Formula  Space group  System  Method  Remark  Result  experiment
SnPb<sub>2</sub>SrTe<sub>4</sub>  R-3m, no. 166  temperature: 900, bands: hse06, carriers: holes, doping: 19  AMSET without the carriers' screening of phonons (r2SCAN's bands fitted to HSE06's, with spin-orbit coupling)  -  S (AMSET, p = 10¹⁹ cm⁻³, T = 900 K) 345 uV/K; maximum p-type power factor at 900 K from AMSET 3.1 μW/(cm K²); p-type PF_max (AMSET, best axis, 900 K) 3.8 μW/(cm K²); AMSET p-type PF_best/PF_worst at 900 K and the optimal doping for the best axis 1.3; dimensionless figure of merit at 900 K, optimized over hole concentration, for an assumed phonon thermal conductivity 0.22  -
calcium metagermanate wollastonite  P-1, no. 2  -  Boltzmann equation in r2SCAN  -  Wigner coherence term as a fraction of the total lattice thermal conductivity at room temperature (r2SCAN, Boltzmann transport) 21.44 %; κ<sub>ph</sub> anisotropy ratio (max/min, 300 K, r2SCAN-BTE) 1.37; smallest principal value of the lattice thermal conductivity tensor at room temperature calculated with the r²SCAN functional 2.25 W/m·K; average phonon linewidth-to-frequency ratio at room temperature from the Boltzmann transport equation with r2SCAN 3.94 %; isotropic average of the lattice thermal conductivity tensor at room temperature (Boltzmann transport, r2SCAN meta-GGA) 2.70 W/m·K  -
InTeS  P2<sub>1</sub>, no. 4  -  r2SCAN+rVV10  -  calculated density 4.88 g/cm3; energy above the convex hull of competing phases 117 meV/atom; crystal binding energy relative to isolated atoms 3.18 eV per atom  -
ordered CdTe<sub>0.8</sub>S<sub>0.2</sub>  R3m, no. 160  -  DFT-HSE06  -  calculated E<sub>gap</sub> 1.11 eV  -
Na2ZnPtO4  P2/m  -  G0W0 with spin-orbit coupling  -  calculated E<sub>gap</sub> 3.18 eV  -
Ta2V2C3  C2/m  -  DFT-r2SCAN  -  magnetization M 0.00 Bohr magnetons per atom  -
L21 AlHfCu<sub>2</sub>  -  -  the Boltzmann equation for a metal (r2SCAN, scaled by Ziman's formula, with PBEsol's spin-orbit correction)  -  phonon-limited electrical resistivity at 77 K from the Ziman formula 2.48 μΩ·cm  -
K2CoV2O7  P-421m  -  Boltzmann equation in r2SCAN+U  -  off-diagonal share of the phonon thermal conductivity at room temperature in an r2SCAN+U BTE calculation 39.56 %; mean relative phonon linewidth at room temperature (BTE, r2SCAN+U) 6.44 %  -
PdTlF<sub>6</sub>  P-1, no. 2  -  DFT-HSE06  -  calculated E<sub>gap</sub> 2.36 eV  -
Co<sub>3</sub>Mn<sub>2</sub>Th  P6/mmm, no. 191  -  DFT-PBEsol  -  average transport spin polarization P (phonon scattering only) 20 %; maximum spin polarization of the phonon-limited current over all directions 31 %; absolute value of the average spin polarisation of the phonon-limited current 20 %; lowest principal resistivity ρ<sub>min</sub> at room temperature (phonon scattering only) 23.47 μΩ·cm  -
PbCdNa<sub>2</sub>  F-43m, no. 216  -  DFT-r2SCAN  -  phonon-limited resistivity at room temperature along the most conductive direction (r2SCAN) 22.41 μΩ·cm  -
NdThCo4  Pmmm  -  DFT-r2SCAN  4f moments left out  maximum on-site magnetic moment 1.72 μB; saturation magnetization 0.00 T; modulus of the electron spin polarization P(E<sub>F</sub>) 0.00 %; magnetic energy difference ΔE = E<sub>other</sub> − E<sub>FM</sub> (lowest-energy other order) -34 meV per magnetic atom  -
ZnBa<sub>3</sub>O<sub>4</sub>  Pnma, no. 62  -  DFT-HSE06  -  calculated E<sub>g</sub> (direct) 3.11 eV  -
V<sub>3</sub>Ti<sub>4</sub>  R-3m, no. 166  (02-27) face  DFT-r2SCAN  -  surface energy per unit area 1.92 J/m²  -
Be<sub>2</sub>Pt<sub>3</sub>Na  P4/mmm, no. 123  spin-orbit: if heavy  Ziman's formula (on r2SCAN's electron-phonon coupling, with PBEsol's spin-orbit correction)  -  temperature coefficient of the phonon-limited resistivity at room temperature (r2SCAN, with any spin-orbit correction) 0.382 % per K  -
TiCa<sub>6</sub>O<sub>8</sub>  Fm-3m, no. 225  -  r2SCAN+rVV10  -  calculated density 3.35 g/cm3; energy above the convex hull of competing phases 22 meV/atom; crystal binding energy relative to isolated atoms 6.07 eV per atom  -
MnBa<sub>2</sub>O<sub>3</sub>  C2/c, no. 15  -  DFT-r2SCAN  -  bulk modulus K 80 GPa  -
cation-ordered wurtzite WZn<sub>3</sub>N<sub>4</sub>  -  -  DD-r2SCANH with spin-orbit coupling  -  calculated E<sub>gap</sub> 4.16 eV  band gap = 4.0 eV (powder, diffuse reflectance)
In<sub>7</sub>Ba<sub>2</sub>Ge  P4mm, no. 99  -  DFT-r2SCAN  -  magnetization M 0.00 Bohr magnetons per atom  -
Ge<sub>2</sub>Te<sub>3</sub>  P-31m, no. 162  -  HSE06+D3  -  enthalpy of formation -0.04 eV per atom  -
mcbirneyite (copper(II) orthovanadate)  -  -  r2SCANh  -  magnetization M 0.00 Bohr magnetons per atom  -
ordered InTe<sub>0.5</sub>S<sub>0.5</sub>  P3m1, no. 156  -  vdW-DF-cx  -  enthalpy of formation -0.25 eV per atom  -
MgLa<sub>4</sub>Si<sub>3</sub>O<sub>13</sub>  P6<sub>3</sub>, no. 173  -  DFT-r2SCAN  -  volume 13.2 Å³ per atom  -
ordered W<sub>0.75</sub>Mo<sub>0.25</sub>S<sub>2</sub>  P-6m2, no. 187  -  DFT-HSE06  -  calculated E<sub>g</sub> (direct) 1.89 eV  W0.75Mo0.25S2 (alloy, P63/mmc): optical gap = 1.9 eV (1 layer, reflectance contrast at room temperature)
Sc2Ti3Ge4  P21/c  -  DFT-r2SCAN  -  enthalpy of formation -0.86 eV per atom  -
Cr<sub>2</sub>Mg<sub>3</sub>O<sub>7</sub>  Cmc2<sub>1</sub>, no. 36  temperature: 300  DFT-HSE06  -  4-phonon scattering normalised by total scattering for heat-transporting modes at room temperature (phonon Boltzmann equation, HSE06 hybrid DFT) 11.7 %; MFP below which phonons contribute 50% of κ<sub>lat</sub> at room temperature (HSE06, BTE) 26.9 nm  -
NbNiLiO<sub>4</sub>  P4<sub>3</sub>22, no. 95  -  r2SCAN+U  without scattering by spins  lattice thermal conductivity along the a axis at room temperature from the Boltzmann transport equation with r2SCAN+U 4.84 W/m·K; b-axis lattice thermal conductivity κ<sub>l</sub> at room temperature from Boltzmann transport theory at the r²SCAN+U level 4.84 W/m·K; c-axis lattice thermal conductivity at room temperature from the Boltzmann transport equation with r2SCAN+U 5.10 W/m·K; phonon thermal conductivity κ<sub>ph</sub> in the direction where it is highest, from the Boltzmann equation with r2SCAN+U at room temperature 5.10 W/m·K; average lattice thermal conductivity of the isotopically pure crystal at room temperature (BTE, r2SCAN+U) 4.95 W/m·K  -
HgZn2Te3  Cc  -  DFT-r2SCAN  -  r2SCAN-BTE κ<sub>l</sub> ∥ a at room temperature 1.84 W/m·K; κ<sub>L</sub> along b at room temperature (r2SCAN, phonon BTE) 1.62 W/m·K; lattice thermal conductivity along the c axis at room temperature (BTE, r2SCAN) 1.86 W/m·K; phonon MFP at 50% of cumulative κ<sub>L</sub> at room temperature from the Boltzmann transport equation with r2SCAN 116.3 nm; κ<sub>L</sub> (avg., isotopically pure, 300 K, r2SCAN-BTE) 1.80 W/m·K; relative weight of four-phonon processes in the scattering of heat-conducting phonons at room temperature (r2SCAN Boltzmann transport) 21.7 %  -
silver antimony telluride  R-3m, no. 166  -  r2SCAN+rVV10, for the best-conducting or the mean polarisation  -  interband onset energy (interband ε₂ = 1, best-conducting or average polarisation) 0.73 eV  -
Sn<sub>2</sub>Ca<sub>3</sub>N<sub>2</sub>  P2<sub>1</sub>/m, no. 11  -  DFT-HSE06  -  calculated density 4.25 g/cm3; energy above the convex hull of competing phases 62 meV/atom  -
Pd<sub>5</sub>Mg  R32, no. 155  -  DFT-r2SCAN  -  shear elastic modulus 45 GPa; modulus of elasticity in tension 123 GPa  -
CdHgMg<sub>2</sub>Te<sub>4</sub>  I-42m, no. 121  -  DD-r2SCANH with spin-orbit coupling  -  calculated E<sub>gap</sub> 1.92 eV  -